DFT results

PBEsol0 run on Sn3Si3N8 in P-6, S substituting for N (next to 3 Si), 1 in 16 finished: calculated widest gap near the Fermi level = 2.050 eV, calculated gap between filled and empty levels = 0.000 eV
HSE06@PBE run on Ge2SiN4 in I-42d, neutral Ge-on-Si antisite defect, 28-atom cell finished: calculated widest gap near the Fermi level = 4.062 eV, calculated gap between filled and empty levels = 4.062 eV
HSEsol run on Na3OCl in Pm-3m, neutral Cl vacancy, 40-atom cell finished: calculated widest gap near the Fermi level = 2.102 eV, calculated gap between filled and empty levels = 0.457 eV, net spin moment of the cell = 1 μB, largest spin moment on one atom = 0.006 μB
DFT (PBE) run on Ge4Te3Se, Sb substituting for Te (site 2 of 2) in a sheet, 16.7% Sb finished: calculated widest gap near the Fermi level = 0.477 eV, calculated gap between filled and empty levels = 0.000 eV
DFT (PBE) run on ordered Sc0.6Al0.4N in C2/m, neutral Al-on-Sc antisite defect (site 1 of 2), 30-atom cell finished: calculated widest gap near the Fermi level = 0.683 eV, calculated gap between filled and empty levels = 0.683 eV
DFT-LDA run on ordered Ge0.75Si0.25O2 in C2 finished: calculated widest gap near the Fermi level = 3.675 eV, calculated gap between filled and empty levels = 3.675 eV
DFT-LDA run on Al2SiO5 in Cmcm, neutral H interstitial defect, 48-atom cell finished: calculated widest gap near the Fermi level = 5.409 eV, calculated gap between filled and empty levels = 0.000 eV [lab value: undoped Al2SiO5 (Pnma): band gap = 9.1 eV (single crystal, XPS valence edge plus core-level electron energy loss onset)]
hybrid DFT (HSE06) run on MoSTe, neutral Te vacancy in a sheet, 36-atom cell finished: calculated widest gap near the Fermi level = 1.201 eV, calculated gap between filled and empty levels = 1.201 eV
WC run on ordered Sn0.5Si0.5O2 in C2221, N-on-O substitution (site 1 of 2), 1 in 16 finished: calculated widest gap near the Fermi level = 1.590 eV, calculated gap between filled and empty levels = 1.117 eV
hybrid DFT (HSE06) run on Sn3SSeTe in P3m1 finished: calculated widest gap near the Fermi level = 0.392 eV, calculated gap between filled and empty levels = 0.392 eV
DFT (PBEsol) run on wurtzite ZnSe, Al-on-Zn substitution, 1 in 18 finished: calculated widest gap near the Fermi level = 1.246 eV, calculated gap between filled and empty levels = 0.000 eV [lab value: undoped ZnSe (wurtzite, P63mc): band gap = 2.8 eV (0 K, direct)]
HSE06@PBE run on ordered PbS0.5Se0.5 in R-3m, neutral Se-on-Pb antisite defect, 28-atom cell finished: calculated widest gap near the Fermi level = 0.882 eV, calculated gap between filled and empty levels = 0.882 eV [lab value: undoped PbS0.5Se0.5 (alloy, Fm-3m): band gap = 0.33 eV (300 K)]
DFT (PBE) run on ZrHf2Se6 in R-3, neutral Hf vacancy, 36-atom cell (remark: doubtful: the moment doesn't fit the electron count, so bands are partly filled on this k-mesh) finished: calculated widest gap near the Fermi level = 0.392 eV, calculated gap between filled and empty levels = 0.000 eV
HSE06@PBE run on W2ZnMgO8 in P2, neutral W vacancy (site 2 of 2), 24-atom cell finished: calculated widest gap near the Fermi level = 3.264 eV, calculated gap between filled and empty levels = 1.364 eV
HSE06@PBE run on ordered Sn0.5Ge0.5O2 in Cmmm finished: calculated widest gap near the Fermi level = 2.767 eV, calculated gap between filled and empty levels = 2.767 eV
vdW-DF run on Mo2WSe6 in Cm finished: calculated widest gap near the Fermi level = 0.872 eV, calculated gap between filled and empty levels = 0.872 eV
mBJ run on ordered Hf0.5Zr0.5O2 in Cmmm, La-on-Zr substitution, 1 in 4 (remark: doubtful) finished: calculated widest gap near the Fermi level = 4.814 eV
PW91 run on Li2NbBiO6 in R-3, W substituting for Nb, 1 in 4 finished: calculated widest gap near the Fermi level = 1.071 eV, calculated gap between filled and empty levels = 0.000 eV
PBE+D3(BJ) run on LiGaS2 in P-3m1 finished: calculated widest gap near the Fermi level = 1.530 eV, calculated gap between filled and empty levels = 1.530 eV [lab value: LiGaS2 (Pna21): band gap = 4.15 eV]
hybrid DFT (HSE06) run on WSTe in P-6m2, I-on-Te substitution, 1 in 8 finished: calculated widest gap near the Fermi level = 0.658 eV, calculated gap between filled and empty levels = 0.000 eV, net spin moment of the cell = 1 μB, largest spin moment on one atom = 0.154 μB
DFT (PBEsol) run on TiHfPb2O6 in R3m finished: calculated widest gap near the Fermi level = 2.513 eV, calculated gap between filled and empty levels = 2.513 eV
PBE0@PBE run on tetragonal HfO2, neutral Hf vacancy, 24-atom cell finished: calculated widest gap near the Fermi level = 3.617 eV, calculated gap between filled and empty levels = 2.091 eV, largest spin moment on one atom = 0.403 μB [lab value: undoped HfO2 (P21/c): band gap = 5.9 eV]
HSE06@PBE run on zinc-blende CdSe in F-43m finished: calculated widest gap near the Fermi level = 1.391 eV, calculated gap between filled and empty levels = 1.391 eV [lab value: band gap = 1.7 eV (sphalerite, 300 K, direct)]
HSE06@PBE run on ordered Hf0.25Zr0.75O2 in Pmm2, neutral O vacancy (site 6 of 6), 24-atom cell finished: calculated widest gap near the Fermi level = 3.404 eV, calculated gap between filled and empty levels = 1.967 eV